Simulation summary

crystal  space group  case  functional  remark  result  measured
triclinic In₂Si₂S₃O₃  P1  -  r2SCAN  without LO-TO splitting  top zone-centre optical mode 877 cm-1  -
monoclinic Ag₄V  C2/m  -  HSE06  -  density of states within about 0.4 eV of the Fermi energy 0.276 states/eV per atom; maximum atom-resolved spin moment 2.765 μ_B  -
KLiSe  Pnma  -  PBEsol  -  shear sound speed (polycrystalline) 2.296 km/s; Debye temperature from elastic constants 265.6 K  -
tetragonal Fe₂SrC₂  I4/mmm  -  r2SCAN  -  density of states within about 0.2 eV of the Fermi energy 0.549 states/eV per atom  -
rhombohedral NiIr₂Ba  R3m  -  vdW-DF-C09  -  density of states within about 0.2 eV of the Fermi energy 1.010 states/eV per atom; ⟨v_F⟩ 1.143 10⁵ m/s  -
Mg3Hf2ZrIr3In3  Imm2  -  LDA  doubtful: it includes the strain energy of another functional's geometry  alloy formation enthalpy from the F4̄3m parent compounds MgZrIrIn and MgHfIrIn -0.506 meV/atom  -
orthorhombic TiCs₂Se₃  Cmcm  (010) plane strained biaxially by -2%  r2SCAN  -  computed band gap E_g 1.06 eV  -
MgZnO2  Cmmm  -1.5% biaxial strain in the (001) plane  PBEsol  -  lowest Γ-point phonon frequency excluding acoustic modes (imaginary reported as negative) 62.95 cm-1; orientation-averaged phonon thermal conductivity at 300 K 25.11 W/mK; directionally averaged lattice thermal conductivity at 300 K without isotope scattering 26.66 W/mK  -
cubic VTlBa₂O₆  Fm3̄m  -  PBEsol  doubtful: two programs disagree under PBEsol  lowest Γ-point phonon frequency excluding acoustic modes (imaginary reported as negative) -66.08 cm-1  -
Ta2NbWAg2  Cmmm  -  r2SCAN  -  cell volume per atom 17.5 A^3/atom  -
rhombohedral MoCr₃Ti₂  R3̄m  -  LDA  -  computed band gap E_g 0.00 eV  -
monoclinic FeV₂NbTi₂  C2/m  -  PET-OMat-S (machine-learned potential)  -  isotropic shear modulus μ (Hill approximation) 53.91 GPa; VRH-averaged elastic modulus E 145.3 GPa; largest normal-mode wavenumber at the simulation cell's Brillouin-zone center 376.6 cm-1; alloy formation enthalpy from the R3̄m parent compounds Ti₂V₃Fe and Ti₂Nb₃Fe 22.31 meV/atom; Poisson's ratio (Hill) 0.347; polycrystalline P-wave velocity 6.058 km/s  -
trigonal Al₂BPAs₂  P3m1  (0001) plane strained biaxially by -0.5%  HLE16  -  computed minimum direct band gap 0.642 eV  -
monoclinic InTi  P2₁/m  -  MS2  -  density of states within about 0.2 eV of the Fermi energy 1.005 states/eV per atom  -
1T-niobium diselenide  P3̄m1  -  GFN1-xTB (tight binding)  -  cell volume per atom 17.3 A^3/atom  NbSe2 (P-6m2): volume = 21.56 Å³/atom (diffraction)
hexagonal VTiS₂Te₂  P6̄m2  -  rVV10  -  lowest Γ-point phonon frequency excluding acoustic modes (imaginary reported as negative) 25.75 cm-1  -
tetragonal SnCoCdSe₄  I4̄  -  HSE06  not the ground state  m_e* 0.16 mₑ  -
Rh2PtIn  P4/mmm  -  LDA  doubtful: it includes the strain energy of another functional's geometry  formation energy per atom -0.22 eV/atom  -
tetragonal ZnPd₃  I4/mmm  -  OFR2  -  density of states within about 0.2 eV of the Fermi energy 0.835 states/eV per atom; ⟨v_F⟩ 2.679 10⁵ m/s  -
AlClIBr  P1  -  vdW-DF3-opt1  -  formation energy per atom -1.36 eV/atom  -
VTiSi  P4/nmm  -  PBEsol  -  ρλ figure of merit for basal-plane transport 9.574 10⁻¹⁶ Ω m²; c-axis resistivity–mean free path product 18.58 10⁻¹⁶ Ω m²; Poisson's ratio (Hill) 0.347  -
rhombohedral NiZrSi₄  R3̄m  using the TiNiSi₄ cell parameters  LDA  -  density of states within about 0.2 eV of the Fermi energy 0.237 states/eV per atom  -
trigonal ZnSnMg₄O₆  P3̄m1  -  SevenNet-0+D3(BJ) (machine-learned potential)  -  lowest Γ-point phonon frequency excluding acoustic modes (imaginary reported as negative) -80.53 cm-1  -
monoclinic Bi₄InTl₃Ba₄  Cm  using the Ba₄Tl₃InSb₄ cell parameters  PBEsol  -  lowest Γ-point phonon frequency excluding acoustic modes (imaginary reported as negative) 33.32 cm-1  -